Computed values

* In3AlN4 in P3m1: WC calculated widest band gap in the vicinity of the Fermi level 0.220 eV, calculated HOMO-LUMO energy gap ΔEHL 0.220 eV
* diamond-cubic Ge in Fd-3m, (001) surface, 13.0 Å film, hydrogen-capped: PBE E_vac − E_CBM 3.99 eV
* Ta3WMo3 in R3m, Ti substituting for Ta (site 3 of 3), under -2.25% of biaxial strain in the (0001) plane, 1 in 12: PBEsol D(E) averaged from about 0.4 eV below to about 0.4 eV above EF 0.525 states/eV per atom
* lithium calcium silicate in I-42m: r2SCAN cell volume per atom 10.2 A^3/atom; vs expt.: volume 10.33 Å³/atom (diffraction)
* ZnCu3 in Pmmm: MACE-MPA-0 (machine-learned potential) cell volume per atom 12.5 A^3/atom
* (010) NbTa2CN2 surface in Amm2, 13.7 Å film: LDA work function φ 4.68 eV
* ordered Sn0.5Ge0.5S0.5Se0.5, two-dimensional structure: rev-vdW-DF2 (remark: doubtful: it includes the strain energy of another functional's geometry) alloy formation energy referenced to the corresponding Sn2SSe and Ge2SSe sheets -0.519 meV per atom
* (010) NbTiSi4 surface in Amm2, 3.5 Å film: PBEsol surface energy γ 2.28 J m⁻²
* wurtzite GaSb in P63mc, (11-20) surface, 6.5 Å film: PBEsol calculated energy gap 0.47 eV; vs expt.: GaSb (P63mc): band gap 0.84 eV (nanostructure, monochromated valence EELS onset)
* (010) ordered In0.5Al0.5N surface in Pmc2_1, 11.5 Å film: PBEsol surface energy γ 1.63 J m⁻²
* ordered SnSe1.25S0.75 in Cm, two-dimensional structure, 3 layers: r²SCAN+D3(BJ) cleavage energy Ecl 0.32 J m⁻²
* ordered Ga1.5Al0.5AsBi in P3m1, neutral Ga vacancy (site 2 of 3), 32-atom cell, from the pure elements: PBEsol+D3 (remark: doubtful: it includes the strain energy of another functional's geometry) E_form 1.64 eV
* rhodium ditelluride in Pa-3, P replacing Te, 1 in 16: PBEsol substitutional energy 0.05 eV
* Ca2ZnN2 in I4/mmm, (110) surface, 10.0 Å film: HSE06 ionization potential 4.14 eV
* WMoCSi in P3m1, neutral Si vacancy, 36-atom cell: PBEsol average outward movement of the atoms coordinating the defect site -0.003 Å, largest displacement magnitude among host-lattice atoms 0.112 Å
* NbTiO4 in I-4m2, neutral Ti vacancy, 30-atom cell, from the pure elements: PBE E_form 2.04 eV
* ordered ZnS0.5Se0.5 in R3m, neutral Se vacancy (site 2 of 2), 32-atom cell: PBE0 calculated widest band gap in the vicinity of the Fermi level 2.873 eV, calculated HOMO-LUMO energy gap ΔEHL 2.873 eV
* awaruite (FeNi3), (111) face, 6.0 Å film: LDA D(E) averaged from about 0.2 eV below to about 0.2 eV above EF 0.990 states/eV per atom, largest atomic spin magnetic moment 2.825 μ_B
* α-molybdenum disilicide: PBE lattice parameter along the a axis 3.219 Å, c lattice constant 7.880 Å; vs expt.: a = 3.2, c = 7.8 Å (tetragonal)
* SnTiSrBaO6 in F-43m: PBE calculated energy gap 3.13 eV
* Cu, (001) film, about 11 Å thick, with Ni for the outermost Cu: LDA calculated energy gap 0.00 eV
* (001) orthorhombic platinum silicide surface, 11.8 Å film: BLYP D(E) averaged from about 0.2 eV below to about 0.2 eV above EF 0.281 states/eV per atom
* InGaAsSb in P3m1, (11-20) surface, 4.3 Å film: r2SCAN ionization potential 5.41 eV
* PdNiSi2 in P21/m, (010) surface, 3.4 Å film: PBE D(E) averaged from about 0.2 eV below to about 0.2 eV above EF 0.517 states/eV per atom
* CrNbC2 in P-6m2, (11-20) surface, 8.7 Å film: PBEsol (remark: doubtful) work function φ 3.85 eV
* W2Te3S in Cm: r²SCAN+rVV10 heat of formation -0.28 eV atom⁻¹
* beta-germanium nitride in P6_3/m, Al replacing Ge, 1 in 12: PBE (remark: doubtful) total spin moment per cell 0.007 μ_B, largest atomic spin magnetic moment 0.001 μ_B
* Td-tungsten ditelluride, two-dimensional structure, 2 layers: r2SCAN work function φ 4.49 eV; vs expt.: WTe2 (Pmn21): work function 4.9 eV ((001) face, laser ARPES)
* (11-20) ZrSiC2 surface in P6_3mc, 8.2 Å film: PBE0@PBE ionization potential 4.38 eV
* ordered KCl0.5Br0.5 in R-3m, Se replacing Cl, 1 in 7: PBEsol total spin moment per cell 0.998 μ_B, largest atomic spin magnetic moment 0.493 μ_B
* Mg3Zn2CdO6 in P31m: HSEsol calculated lowest direct bandgap 2.882 eV
* SnZrSr2O6 in I4/m, N replacing O (6-fold site), 16.7% N: HSEsol (remark: doubtful: the cell's symmetry or starting geometry may have kept it from a lower structure) calculated HOMO-LUMO energy gap ΔEHL 0.000 eV